Computed values

formula	symmetry	case	theory	remark	result	measured
2H-WS₂	-	-2.25% [112̄0] uniaxial strain, lateral dimensions fixed	r2SCAN+D3(BJ)	-	hole mass (harmonic mean over directions) 0.676 m_e; energy relative to the unstrained cell 7.754 meV/atom; uniaxial stress, positive in tension -6.328 GPa	WS2 (single layer, P63/mmc): hole mass 0.4 m_e (monolayer, film, 110 K, ARPES)
Si₂GeO₆	C2, monoclinic	uniaxial strain ∥ [100]: +0.75%	DFT-PBE	doubtful	hole mass (harmonic mean over directions) 3.550 m_e	-
AlGa₂InO₆	R3, rhombohedral	ε_biax = -4.5% in the (0001) plane, all other strains zero	PBE+D3	doubtful	hole mass (harmonic mean over directions) 2.550 m_e	-
Al₂TeSe	R3m, rhombohedral	-	DFT (LDA)	-	hole mass (harmonic mean over directions) 0.305 m_e; shear modulus (Hill average) 16.80 GPa; Young's modulus (Hill average) 42.22 GPa; elastic constant C11 86.97 GPa; elastic constant C12 22.51 GPa	-
cubic TiSrO₃	-	-	WC	doubtful	hole mass (harmonic mean over directions) 1.123 m_e	-
AlGaP₂	P3m1, trigonal	+1% [0001] uniaxial strain, lateral dimensions fixed	DFT-PBE	-	hole mass (harmonic mean over directions) 0.304 m_e; energy relative to the unstrained cell 1.104 meV/atom; uniaxial stress, positive in tension 1.681 GPa	-
NaSbTe₂	R3̄m, rhombohedral	+3.6% [0001] uniaxial strain, lateral dimensions fixed	DFT (LDA)	doubtful	hole mass (harmonic mean over directions) 0.656 m_e	-
MgZn3O4	Cm	-	DFT-PBEsol	-	hole mass (harmonic mean over directions) 0.625 m_e	-